DFT results

Ag2WO4 (space group Pnn2) / PBE+D3 / volume: 13.5 Å³/atom
Th3N4 (space group R-3m) / vdW-DF-cx / volume: 16.6 Å³/atom [lab value: volume = 16.94 Å³/atom (diffraction)]
orthorhombic B<sub>3</sub>Ni<sub>4</sub> / rev-vdW-DF2 / volume: 8.3 Å³/atom [lab value: volume = 8.36 Å³/atom (diffraction)]
Ga<sub>3</sub>Rh (space group P4<sub>2</sub>/mnm, tetragonal) / optB88-vdW / volume: 18.0 Å³/atom [lab value: Ga3Rh (Cmc21): volume = 15.56 Å³/atom (diffraction)]
NdB4 (space group P4/mbm) / RPBE / volume: 11.0 Å³/atom [lab value: volume = 10.56 Å³/atom (diffraction)]
indium monoantimonide / vdW-DF-cx / volume: 34.9 Å³/atom [lab value: volume = 33.98 Å³/atom (diffraction)]
wulfenite (PbMoO4) (space group I41/a) / vdW-DF-cx / volume: 14.8 Å³/atom [lab value: volume = 14.90 Å³/atom (diffraction)]
full-Heusler GeRu<sub>2</sub>V / DFT-HSE06 / volume: 13.3 Å³/atom
dicopper antimonide (space group P4/nmm, tetragonal) / revPBE / volume: 17.1 Å³/atom [lab value: volume = 16.28 Å³/atom (diffraction)]
Co2VGa (space group Fm-3m) / B3LYP / volume: 12.2 Å³/atom [lab value: volume = 12.08 Å³/atom (diffraction)]
CaZn<sub>2</sub> (space group Imma, orthorhombic) / HSEsol / volume: 20.8 Å³/atom
Ag2In2GeSe6 (space group Cc) / r2SCAN0 / volume: 26.7 Å³/atom [lab value: volume = 25.76 Å³/atom (diffraction)]
β-NaFeO2-type lithium gallium diselenide / rVV10 / volume: 24.1 Å³/atom [lab value: volume = 22.98 Å³/atom (diffraction)]
scheelite-type barium tungsten oxide (space group I4<sub>1</sub>/a, tetragonal) / B3LYP / volume: 17.5 Å³/atom
Sn<sub>3</sub>Y<sub>5</sub> (space group P6<sub>3</sub>/mcm, hexagonal) / optB86b-vdW / volume: 28.0 Å³/atom [lab value: volume = 28.03 Å³/atom (diffraction)]
AlB2-type manganese diboride / DFT-r2SCAN / volume: 7.9 Å³/atom [lab value: volume = 7.93 Å³/atom (diffraction)]